Computed values

trigonal WHfMoO₆ in No. 149
functional: GGA-PBEsol
atomic volume: 11.2 Å³ per atom

cubic Sc-Ni-Sn compound ScNiSn in F-43m, No. 216
functional: GGA-PBEsol
atomic volume: 18.8 Å³ per atom
measured: ScNiSn (Pnma): volume 18.03 Å³/atom (diffraction)